DFT results

Compound  Symmetry  Case  Method  Remark  Result  measured
Al₄As₃Sb  P3m1, no. 156  -  GGA-PBEsol  -  polycrystalline shear modulus in the Voigt-Reuss-Hill approximation 34.64 GPa; VRH-averaged elastic modulus E 88.45 GPa; elastic stiffness coefficient c11 116.5 GPa; elastic stiffness coefficient c12 44.98 GPa; elastic stiffness coefficient c13 33.61 GPa  -
gallium aluminum nitride (GaAlN₂)  P3m1, no. 156  under biaxial strain of +2.4% in the (0001) plane  GGA-PBEsol  -  average electron effective mass 0.22 m₀  -
β-Sn  I41/amd  +4.5% biaxial strain in the (001) plane  GGA-PBEsol  -  bulk resistivity at room temperature 14 uOhm cm  unstrained Sn (white, I41/amd): resistivity 11 μΩ cm (298 K)
lithium zinc germanide (LiZnGe)  P6₃mc, no. 186  -  MACE-MPA-0 (machine-learned potential)  -  softest optical mode frequency at q = 0 (negative if unstable) 59.35 cm^-1  -
YScN2  P-4m2  -  r²SCAN  -  theoretical minimum direct band gap 2.362 eV  -
magnesium oxide (MgO)  -  -  GGA-PBE  -  compression modulus 153 GPa  bulk modulus 167 GPa (room temperature or extrapolated to static limit)
tantalum niobium carbide (TaNbC₂)  P4̄m2, no. 115  -  GGA-PBE  -  formation energy from the elements -0.1 eV atom⁻¹  -
cristobalite-like BPO₄  -  at a pressure of 1.5 GPa  GGA-PBEsol  -  a 4.329 Å; c 6.661 Å; ρ_calc 2.814 g/cm3; mean nearest-neighbour distance 1.476 Å; shortest P–neighbor distance in the first coordination shell 1.537 Å; maximum first-shell bond length around phosphorus 1.537 Å  BPO4 (I-4) at ambient pressure: density 2.81 g/cm³; BPO4 (high-cristobalite type, I-4) at ambient pressure: a = 4.332, c = 6.64 Å (X-ray diffraction)
Ti2CuAl  P4/mmm  -  GGA-PBEsol  -  formation energy from the elements -0.3 eV atom⁻¹  -
zinc-blende BeS  -  under uniaxial strain of +1.5% in the [111] direction  PBEsol on HSE06 bands with spin–orbit coupling  -  isotropic average of the electron mobility at T = 300 K 531.0 cm²/(V s); electron mobility along the stress direction at 300 K 539.8 cm²/(V s); μn (⊥ stress, avg., 300 K) 526.6 cm²/(V s); hole mobility μh at 300 K (averaged over directions) 173.1 cm²/(V s); hole mobility along the stress direction at 300 K 80.48 cm²/(V s); 300 K mobility of holes averaged over directions perpendicular to the stress 219.5 cm²/(V s)  -
thortveitite (Sc₂Si₂O₇)  -  -  DFT-LDA  -  atomic volume 11 Å³/atom  volume 11.47 Å³/atom (diffraction)
lead cadmium sulfide (Pb₃CdS₄)  R3̄m, no. 166  -  GGA-PBEsol  -  directional harmonic mean hole mass ⟨1/mh*⟩⁻¹ 0.286 m₀; polycrystalline shear modulus in the Voigt-Reuss-Hill approximation 26.76 GPa; VRH-averaged elastic modulus E 70.68 GPa; elastic stiffness coefficient c11 96.77 GPa; elastic stiffness coefficient c12 49.28 GPa  -
rock-salt SrSe  -  under uniaxial strain of +0.75% in the [001] direction  GGA-PBE  doubtful  average electron effective mass 0.36 m₀  -
fluorite-type CoSi₂  Fm3̄m, no. 225  under uniaxial strain of -1% in the [110] direction  GFN1-xTB (tight binding)  without LO-TO splitting  highest-frequency Γ mode without LO–TO splitting 340 cm^-1  -
HfNbC2  P-3m1  on the lattice of TaNbC2  GGA-PBEsol  -  bulk resistivity at room temperature 45 uOhm cm  -
cubic HgF₂  -  under uniaxial strain of -2.4% in the [111] direction  r²SCAN  -  a 5.561 Å; ρ_calc 9.224 g/cm3; mean nearest-neighbour distance 2.359 Å; shortest F–neighbor distance in the first coordination shell 2.359 Å; maximum first-shell bond length around fluorine 2.424 Å; mean lateral strain ε_lat 1.164 %  unstrained HgF2 (fluorite, Fm-3m): a = 5.537 Å (298 K)